Calculated properties

Within r2SCAN, Ca3Ga2N4 [No. 15] is found to have a stiffness coefficient c44 of 84.4 GPa, a stiffness coefficient c55 of 79.9 GPa, a stiffness coefficient c66 of 77.7 GPa, a stiffness coefficient c15 of -10.7 GPa, a stiffness coefficient c25 of 21.2 GPa and a stiffness coefficient c35 of 15.0 GPa.
Au2HfAl [No. 225] was studied in r2SCAN, where its stiffness coefficient c11 equals 170 GPa, its stiffness coefficient c12 equals 153 GPa and its stiffness coefficient c44 equals 43.7 GPa.
Ti2AgAu [No. 99] was studied in r2SCAN, where its stiffness coefficient c11 equals 188 GPa, its stiffness coefficient c12 equals 120 GPa, its stiffness coefficient c13 equals 120 GPa, its stiffness coefficient c33 equals 181 GPa, its stiffness coefficient c44 equals 90.5 GPa and its stiffness coefficient c66 equals 103 GPa.
Within r2SCAN, Hf4C2AsTe [No. 187] is found to have a stiffness coefficient c11 of 289 GPa, a stiffness coefficient c12 of 84.6 GPa, a stiffness coefficient c13 of 106 GPa, a stiffness coefficient c33 of 322 GPa and a stiffness coefficient c44 of 136 GPa.
D022 TaPd3 was studied in r2SCAN, where its stiffness coefficient c11 equals 307 GPa, its stiffness coefficient c12 equals 210 GPa, its stiffness coefficient c13 equals 178 GPa, its stiffness coefficient c33 equals 335 GPa, its stiffness coefficient c44 equals 119 GPa and its stiffness coefficient c66 equals 128 GPa.
Within r²SCAN+U, rhodochrosite (MnCO3) [R-3c] is found to have a stiffness coefficient c11 of 216 GPa, a stiffness coefficient c12 of 91.8 GPa, a stiffness coefficient c13 of 74.1 GPa, a stiffness coefficient c33 of 125 GPa, a stiffness coefficient c44 of 42.8 GPa and a stiffness coefficient c14 of 17.5 GPa. In the lab, it shows a C11 of 224 GPa (Brillouin scattering), a C12 of 93 GPa (Brillouin scattering), a C13 of 76 GPa (Brillouin scattering), a C33 of 133 GPa (Brillouin scattering) and a C44 of 44.5 GPa (Brillouin scattering).
RbMnPO4 [No. 4] was studied in r²SCAN+U, where its stiffness coefficient c11 equals 64.6 GPa, its stiffness coefficient c12 equals 26.9 GPa, its stiffness coefficient c13 equals 29.5 GPa, its stiffness coefficient c22 equals 80.0 GPa, its stiffness coefficient c23 equals 26.1 GPa and its stiffness coefficient c33 equals 43.8 GPa.
Within r2SCAN, V2Co9Al [No. 123] is found to have a stiffness coefficient c11 of 244 GPa, a stiffness coefficient c12 of 171 GPa, a stiffness coefficient c13 of 182 GPa, a stiffness coefficient c33 of 221 GPa, a stiffness coefficient c44 of 165 GPa and a stiffness coefficient c66 of 156 GPa.
Within r²SCAN+rVV10, Ta2PdSe6 [No. 12] is found to have a stiffness coefficient c11 of 41.6 GPa, a stiffness coefficient c12 of 12.1 GPa, a stiffness coefficient c13 of 19.1 GPa, a stiffness coefficient c22 of 152 GPa, a stiffness coefficient c23 of 28.3 GPa and a stiffness coefficient c33 of 145 GPa.
Within r²SCAN+U, MgMn2(BO3)2 [No. 148] is found to have a stiffness coefficient c15 of 2.3 GPa.
NiPd3Ga4 [R3] was studied in r2SCAN, where its stiffness coefficient c15 equals -0.4 GPa.
Within r2SCAN, ZrVMn [Imma] is found to have a stiffness coefficient c44 of 49.1 GPa, a stiffness coefficient c55 of 56.3 GPa and a stiffness coefficient c66 of 51.3 GPa.
Within r²SCAN+U, In2AlVO6 [No. 146] is found to have a stiffness coefficient c11 of 348 GPa, a stiffness coefficient c12 of 181 GPa, a stiffness coefficient c13 of 116 GPa, a stiffness coefficient c33 of 258 GPa, a stiffness coefficient c44 of 65.2 GPa and a stiffness coefficient c14 of 19.6 GPa.
Within r²SCAN+rVV10, InSbSeS2 [No. 11] is found to have a stiffness coefficient c11 of 45.2 GPa, a stiffness coefficient c12 of 8.6 GPa, a stiffness coefficient c13 of 13.4 GPa, a stiffness coefficient c22 of 82.2 GPa, a stiffness coefficient c23 of 11.2 GPa and a stiffness coefficient c33 of 43.1 GPa.
TaRh5In4 [No. 123] was studied in r2SCAN, where its stiffness coefficient c11 equals 227 GPa, its stiffness coefficient c12 equals 111 GPa, its stiffness coefficient c13 equals 154 GPa, its stiffness coefficient c33 equals 221 GPa, its stiffness coefficient c44 equals 84.7 GPa and its stiffness coefficient c66 equals 70.1 GPa.
Within r2SCAN, MoCoRh2 [No. 63] is found to have a stiffness coefficient c44 of 104 GPa, a stiffness coefficient c55 of 105 GPa and a stiffness coefficient c66 of 107 GPa.